Sn4C9Si3 (space group P3m1), external pressure of 4 GPa by rVV10 => atomic volume 13 Å³ per atom
SnSi7C8 (space group Pm) by DFT (PBE) => atomic volume 11 Å³ per atom
MoWSe4 (space group P-6m2), biaxial ε∥ = -1%, (0001) plane by PBE+D3(BJ) => atomic volume 19 Å³ per atom
cubic perovskite SnCaO3 (space group Pm-3m) by DFT (r2SCAN) => atomic volume 13 Å³ per atom [experimental value: volume 10.97 Å³/atom (diffraction)]
In2BAlSb4 (space group P-4m2) by DFT (PBE) => atomic volume 30 Å³ per atom
Ti2Pb3SiO9 (space group P4/mmm), external pressure of 2.5 GPa by PET-OMat-S (machine-learned potential) => atomic volume 12 Å³ per atom
In2O2Te (space group I4/mmm) by DFT (PBEsol) => atomic volume 17 Å³ per atom
V2CO (space group R-3m) by PET-OMat-S (machine-learned potential) => atomic volume 10 Å³ per atom
WZ GaAs by GFN1-xTB (tight binding) => atomic volume 24 Å³ per atom [experimental value: GaAs (F-43m): volume 22.59 Å³/atom (diffraction)]
In3GaSe3S (space group P3m1), at 4 GPa by PET-OMat-S+D3(BJ) (machine-learned potential) => atomic volume 25 Å³ per atom
Sc3C2F (space group P-3m1), P3m1 order with 17% unlike pairs by DFT (PBEsol) => atomic volume 13 Å³ per atom
fcc Ga by DFT (PBEsol) => atomic volume 18 Å³ per atom [experimental value: Ga (Cmcm): volume 18.68 Å³/atom (257 K, diffraction)]